First-principles data

monoclinic ZnSnO3 (zinc metastannate) in Cm, no. 8 was studied in rigid-ion Morse (force field) (remark: doubtful: it relaxed to a cell whose proportions differ from the given one's by over 8%), where its lowest zone-center optical phonon frequency (negative if imaginary) equals -63.20 1/cm.
Within r2SCAN meta-GGA, monoclinic Au2CuSn3 in Cm, no. 8 is found to have a shortest Au–neighbor distance in the first coordination shell of 2.631 Å and a longest Au bond length in the first coordination shell of 2.969 Å.
Within PBE+D3(BJ), tetragonal CdSnO2 in P4/nmm, no. 129 (at 1.5 GPa) is found to have a computed direct band gap of 1.319 eV.
hexagonal BiNbC2 in P6_3mc, no. 186 (at 0.5 GPa) was studied in PBE+D3(BJ), where its lattice parameter along the a axis equals 3.450 Å, its c-axis lattice parameter equals 14.09 Å, its calculated density equals 7.451 g cm⁻³, its mean nearest-neighbour distance equals 2.115 Å, its shortest C–neighbor distance in the first coordination shell equals 2.052 Å and its longest C bond length in the first coordination shell equals 2.299 Å.
Within r2SCAN meta-GGA, rhombohedral Zr2WSiO8 in R3m, no. 160 (+0.75% uniaxial strain along [0001]) is found to have a lattice parameter along the a axis of 5.923 Å, a c-axis lattice parameter of 30.84 Å, a calculated density of 2.777 g cm⁻³, a mean nearest-neighbour distance of 1.780 Å, a shortest Zr–neighbor distance in the first coordination shell of 1.965 Å and a longest Zr bond length in the first coordination shell of 1.987 Å.
Within PW91, rhombohedral SbFeO3 in R3c, no. 161 (spins alternating (0001) planes) is found to have a computed energy gap of 0.8 eV.
orthorhombic CoTlCrO4 in Imma, no. 74 was studied in r2SCAN meta-GGA, where its maximum atom-resolved spin moment equals 2.860 μ_B.
A 2D form of ZrSnS2Se2 (+3% biaxial strain in its plane) was studied in SCAN, where its ionization potential equals 6.4 eV.
Within PW91, SiGe3O8 in Pmmm (remark: doubtful: it includes the strain energy of another functional's geometry) is found to have an energy difference ΔE with respect to the Immm ordered configuration of 9.915 meV/atom.
Within PBE+D3(BJ), rhombohedral YCl (yttrium monochloride) in R-3m, no. 166 (on the lattice of ScCl) is found to have a mean nearest-neighbour distance of 2.678 Å and an average of the 3 shortest interatomic distances from the Y site of 2.678 Å.
tetragonal GeF4 (germanium(IV) fluoride) in I4/mmm, no. 139 (at 2 GPa) was studied in HSE06@PBE, where its computed energy gap equals 6.3 eV.
Within SCAN, SiGeO4 in P1 (P1 order with 50% unlike pairs) (remark: doubtful: it includes the strain energy of another functional's geometry) is found to have a formation enthalpy of -2.4 eV atom⁻¹.
B2 FeCo in Pm-3m was studied in DFT (PBEsol), where its average volume per atom equals 11 A^3/atom. In experiments on FeCo (Pm-3m), the volume is 11.66 Å³/atom (diffraction).
Within r2SCAN+rVV10, rhombohedral Na3LiCl3I in R3m, no. 160 is found to have a computed direct band gap of 3.477 eV.
monoclinic Al8Se5S3 in Pm, no. 6 (+2.4% biaxial strain in the (001) plane, other dimensions held) was studied in PBE+D3, where its computed direct band gap equals 1.113 eV.
Within DFT-LDA, MgGeN2 in R-3m is found to have an electron effective mass of 0.39 m_0.